Computed values

We ran PBE+U on NaCr4Mn3O12 (Im-3) and found that its magnetic moment is 1.10 μB/atom.

We ran DFT (r2SCAN) on Sr2ZrSnO6 (P4/mcc) and found that its computed band gap is 3.77 eV.

When CsCl-type PtMn is calculated with DFT-PBEsol (remark: not the ground state), the magnetic moment is 2.23 μB/atom.

When Mn3Sn (P63/mmc) (+1.6% biaxial strain in the (0001) plane) is calculated with DFT-PBEsol, the lattice constant a is 5.451 Å, the lattice constant c is 4.210 Å, the density is 8.690 g/cm³, the mean distance to the nearest neighbour is 2.514 Å, the shortest distance from Sn to its first shell of neighbours is 2.729 Å and the longest distance from Sn to its first shell of neighbours is 2.731 Å.

We ran PET-MAD-S 1.6 (machine-learned potential) on TaNb7N8 (Fmm2) (-1% uniaxial strain along [001]) and found that its energy relative to the unstrained cell is 1.443 meV/atom and its uniaxial stress, positive in tension is -4.401 GPa.

We ran DFT-PBEsol on Zr2NbRu3Si3 (Amm2) and found that its density of states within about 0.2 eV of the Fermi level is 0.606 states/eV per atom.

We ran DFT-PBE on Mo3P (I-42m) and found that its lattice constant a is 9.833 Å, its lattice constant c is 4.844 Å, its density is 9.043 g/cm³, its mean distance to the nearest neighbour is 2.474 Å, its shortest distance from Mo to its first shell of neighbours is 2.441 Å and its longest distance from Mo to its first shell of neighbours is 3.195 Å. Experimentally, Mo3P (I-42m) has a = 9.793, c = 4.825 Å (173 K, diffraction) and a density of 9.14 g/cm³ (tetragonal).

When LiHgB2C2 (P-3m1) (at 6 GPa) is calculated with PBE+D4, the volume is 9.7 Å³/atom.

We ran DFT (r2SCAN) on Hf2Ti3N5 (Immm) and found that its computed band gap is 0.00 eV.

We ran DFT (LDA) on Ru4Ir (P-3m1) and found that its density of states within about 0.2 eV of the Fermi level is 0.832 states/eV per atom.

When a sheet of GeSb2Se4 is calculated with DFT (LDA) (remark: doubtful), the ionization potential is 4.88 eV.

When LuGaYN3 (Imm2) is calculated with DFT-PBE, the longest distance from Y to its first shell of neighbours is 2.427 Å.

We ran DFT-PBEsol on MgCo3Ni3Sn6 (Cmm2) and found that its density of states within about 0.4 eV of the Fermi level is 0.597 states/eV per atom, its spin polarisation near the Fermi level is -6.57 % and its largest spin moment on one atom is 0.466 μB.

When In2GaP3 (I-4m2) (-1% biaxial strain in the (001) plane) is calculated with SevenNet-0 (machine-learned potential), the volume is 24.2 Å³/atom.

When InAlO3 (R3m) is calculated with DFT-PBE, the lattice constant a is 3.276 Å, the lattice constant c is 18.15 Å, the density is 5.603 g/cm³ and the mean distance to the nearest neighbour is 1.957 Å.

We ran PET-OMat-S (machine-learned potential) on HfMoSeTe3 (P3m1) (remark: doubtful: it includes the strain energy of another functional's geometry) and found that its formation energy is -0.58 eV/atom.

We ran DFT (r2SCAN) on InF3 (indium fluoride) (Pm-3m) and found that its lattice constant a is 4.144 Å, its density is 4.008 g/cm³, its mean distance to the nearest neighbour is 2.072 Å, its shortest distance from In to its first shell of neighbours is 2.072 Å and its longest distance from In to its first shell of neighbours is 2.072 Å. In the lab, InF3 (hexagonal, R-3c) shows a density of 4.39 g/cm³ (298 K).

We ran DFT (LDA) on bcc Fe (Im-3m) (+4.5% biaxial strain in the (111) plane) and found that its volume is 11.3 Å³/atom. As measured, unstrained Fe (Im-3m) has a volume of 11.64 Å³/atom (10 K, diffraction).

We ran DFT-PBE on BiNbO4 (bismuth niobate) (Pmn21) and found that its volume is 18.0 Å³/atom. Measurements on BiNbO4 (P-1) find a volume of 13.55 Å³/atom (diffraction).

When NaScBi2Sb2 (Amm2) is calculated with PET-MAD-S 1.6 (machine-learned potential), the formation energy is -0.38 eV/atom.

We ran LAK on ZrTi3NbN5 (I4mm) (+1.2% biaxial strain in the (001) plane) and found that its density of states within about 0.2 eV of the Fermi level is 0.396 states/eV per atom.

When LuGa2AlO6 (R3) is calculated with MACE-MPA-0+D3(BJ) (machine-learned potential), the formation energy is -2.78 eV/atom.

When AlB5N5P (Cm) (+2.25% shear strain between [100] and [010]) is calculated with PBE+D3(BJ), the mean distance to the nearest neighbour is 1.516 Å, the shortest distance from N to its first shell of neighbours is 1.430 Å and the longest distance from N to its first shell of neighbours is 1.475 Å.

We ran DFT-PBE on PbSnS2 (R-3m) and found that its elastic constant C44 is 42.63 GPa, its Poisson's ratio (Hill average) is 0.248, its longitudinal speed of sound in a polycrystal is 3.873 km/s, its transverse speed of sound in a polycrystal is 2.242 km/s and its elastic Debye temperature is 248.8 K.

We ran GFN1-xTB (tight binding) on CuPt-type InGaP2 (+2% biaxial strain in the (0001) plane) (remark: without LO-TO splitting) and found that its highest zone-center phonon is 334 cm-1. When unstrained InGaP2 (alloy, F-43m) is measured, the highest zone-centre phonon is 372 cm⁻¹ (infrared transmission).

We ran DFT-PBEsol on PbHgSSe (R3m) and found that its volume is 24.1 Å³/atom.

We ran DFT (LDA) on Ti6InPb (P-6m2) (-2% biaxial strain in the (11-20) plane) and found that its volume is 16.8 Å³/atom.

When hcp zinc (P63/mmc) is calculated with DFT-PBEsol, the lowest optical phonon at the zone centre (negative if imaginary) is 76.96 cm⁻¹.

When GaAlN2 (Pmn21) (+1.5% biaxial strain in the (100) plane) is calculated with GLLB-SC, the hole mass (harmonic mean over directions) is 0.625 m_e.

When cristobalite-type germanium dioxide (P41212) is calculated with CHGNet 0.3.0 (machine-learned potential), the elastic constant C44 is 32.82 GPa, the Poisson's ratio (Hill average) is 0.111, the longitudinal speed of sound in a polycrystal is 3.506 km/s, the transverse speed of sound in a polycrystal is 2.318 km/s and the elastic Debye temperature is 305.0 K. As measured, GeO2 (amorphous) has a Poisson's ratio of 0.21 and a Debye temperature of 309 K (low-temperature limit). As measured, GeO2 (rutile, P42/mnm) has a longitudinal speed of sound of 8.56 km/s (298 K) and a transverse speed of sound of 4.85 km/s (polycrystal).

We ran DFT (r2SCAN) on SiGe (C2/c) and found that its shortest distance from Si to its first shell of neighbours is 2.355 Å and its longest distance from Si to its first shell of neighbours is 2.401 Å.

We ran DFT-PBE on RuCu3 (Pmmm) and found that its volume is 12.5 Å³/atom.